Simulation summary

crystal  symmetry  case  functional  result  experimental value
CsLaZnTe3 (cesium lanthanum zinc telluride)  Cmcm  -  HSE06  calculated minimum vertical gap between the valence and conduction bands 2.32 eV  band gap 2.12 eV (orthorhombic, approximate)
In2SeS  R3m  donors: 5, acceptors: 5, bias: 0.3  HSE06 with spin-orbit coupling, on the junction's k-mesh  calculated bandgap of the junction crystal including SOC 1.56 eV  -
intermetallic Ta6AlSn  Pm-3  -  PBEsol  calculated electronic band gap 0.00 eV  -
VO2  Pbca  -  r2SCAN+U  calculated electronic band gap 0.35 eV  VO2 (monoclinic M1, P21/c): band gap 0.6 eV